Calculations on ZrTa (space group Cmmm) with GGA-PBEsol yield a ΔHf of 0.15 eV atom⁻¹. With PBE+D3(BJ), we obtain for Hf₂SSe₃ (space group #164) (P-3m1 order with 25% unlike pairs) a cell volume per atom of 23.5 Å³/atom. With GGA-PBE, we obtain for BaMnSb2 (space group I4/mmm) (+3.6% shear strain between [110] and [001]) (remark: not the ground state) a mean density of states in a window of roughly ±0.2 eV centred on EF of 0.816 states/eV per atom, a spin polarization near the Fermi level of -15.93 %, a largest single-site spin moment (m_max) of 3.742 Bohr magnetons, a strain-induced change in total energy of 2.875 meV/atom and a shear stress σs of 0.827 GPa. In experiments on BaMnSb2 (I4/mmm), the ordered moment is 3.95 μB (for Mn, at 4 K, by neutron diffraction, on a single crystal). Calculations on Ti2Nb3CrN6 (space group P3m1) (+1% uniaxial strain along [11-20]) with WC yield a mean density of states in a window of roughly ±0.4 eV centred on EF of 0.420 states/eV per atom, a spin polarization near the Fermi level of -1.84 % and a largest single-site spin moment (m_max) of 2.180 Bohr magnetons.